First-principles data

1. ScAlN2 (space group R-3m, #166), at p = 12 GPa: DFT-PBEsol mean atomic volume 9 Å³/atom
2. B2 PdAl (space group Pm-3m, #221), under biaxial strain of +1.2% in the (001) plane: HISS (remark: doubtful: the k-mesh, or the interpolation on it, may be too coarse) mean atomic volume 14 Å³/atom
3. HgZnS2 (space group Pna21, #33), under biaxial strain of +2% in the (001) plane: DFT-r2SCAN mean atomic volume 23 Å³/atom
4. MgHfN2 (space group P3m1, #156): DFT-HSE06 mean atomic volume 12 Å³/atom
5. Cs2KCo3Se6 (space group C2/m, #12), under biaxial strain of -1.2% in the (100) plane: DFT-PBEsol mean atomic volume 22 Å³/atom
6. MgPtSn (space group F-43m): DFT-HSE06 mean atomic volume 21 Å³/atom
7. BaZnGa (space group P63/mmc, #194): vdW-DF3-opt1 mean atomic volume 27 Å³/atom
8. NbZr2CN2 (space group Imm2, #44): DFT-HSE06 mean atomic volume 12 Å³/atom
9. BiAsO4 (space group I41/a, #88): DFT-PBEsol mean atomic volume 13 Å³/atom; vs experimental value: volume 12.58 Å³/atom (diffraction)
10. ZnIn2Se4 (space group I-4, #82): DFT-r2SCAN mean atomic volume 27 Å³/atom; vs experimental value: volume 26.60 Å³/atom (diffraction)
11. C2F6O3 (space group P-1), at 3 GPa: PET-OMat-S+D3(BJ) (machine-learned potential) mean atomic volume 11 Å³/atom; vs experimental value: C2F6O3 (P-1) at ambient pressure: volume 12.73 Å³/atom (diffraction)
12. Hf2AlN MAX phase (space group P63/mmc): DFT-PBEsol mean atomic volume 15 Å³/atom
13. HfMoTi2N4 (space group Pmm2, #25): PET-MAD-S 1.6 (machine-learned potential) mean atomic volume 10 Å³/atom
14. YAgO2 (space group P63/mmc, #194), at p = 12 GPa: DFT-r2SCAN mean atomic volume 15 Å³/atom
15. HgBe2SSe2 (space group P3m1, #156): DFT (LDA) mean atomic volume 19 Å³/atom
16. CdMgTe2 (space group P4/mmm, #123): DFT-r2SCAN mean atomic volume 27 Å³/atom
17. CuNbAl2 (space group P4/mmm, #123): DFT-HSE06 mean atomic volume 15 Å³/atom
18. Li2InAlSe4 (space group I-4, #82): DFT-r2SCAN mean atomic volume 25 Å³/atom
19. RhSc2AlS6 (space group R-3): DFT-PBEsol mean atomic volume 18 Å³/atom
20. KCoSe2 (space group R3m, #160): PET-OMat-S (machine-learned potential) mean atomic volume 22 Å³/atom
21. zinc-blende MnO: DFT-r2SCAN mean atomic volume 14 Å³/atom; vs experimental value: MnO (Fm-3m): volume 10.96 Å³/atom (diffraction)
22. SnO2 (space group Pbca, #61), under biaxial strain of +1% in the (001) plane: DFT-HSE06 mean atomic volume 11 Å³/atom; vs experimental value: unstrained SnO2 (P42/mnm): volume 11.92 Å³/atom (diffraction)
23. CdZnSe2 (space group Pmc21, #26): MACE-MPA-0 (machine-learned potential) mean atomic volume 27 Å³/atom
24. Nb4AlC2As (space group P-6m2, #187): BEEF-vdW mean atomic volume 15 Å³/atom
25. Ga2Al3P3As2 (space group R3m, #160), under biaxial strain of -0.5% in the (0001) plane: DFT-r2SCAN mean atomic volume 21 Å³/atom
26. NaInTe2 (space group P-3m1, #164): PET-OMat-S (machine-learned potential) mean atomic volume 31 Å³/atom; vs experimental value: NaInTe2 (I4/mcm): volume 31.53 Å³/atom (diffraction)
27. BaGa2Al4 (space group Cmmm, #65): DFT (LDA) mean atomic volume 20 Å³/atom
28. InMnGaF6 (space group P312, #149), under biaxial strain of +3% in the (0001) plane: DFT-PBEsol mean atomic volume 17 Å³/atom
29. Hf3TiCN3 (space group Pm-3m, #221): SevenNet-l3i5 (machine-learned potential) mean atomic volume 12 Å³/atom
30. Bi3S3Te2 (space group I4/mmm, #139): r2SCAN+D3(BJ) mean atomic volume 27 Å³/atom
31. Sr4Te3 (space group R-3m), +2% uniaxial strain along [11-20]: B3LYP mean atomic volume 43 Å³/atom
32. laitakarite (Bi4Se3) (space group R-3m): GFN1-xTB (tight binding) mean atomic volume 27 Å³/atom; vs experimental value: volume 30.08 Å³/atom (diffraction)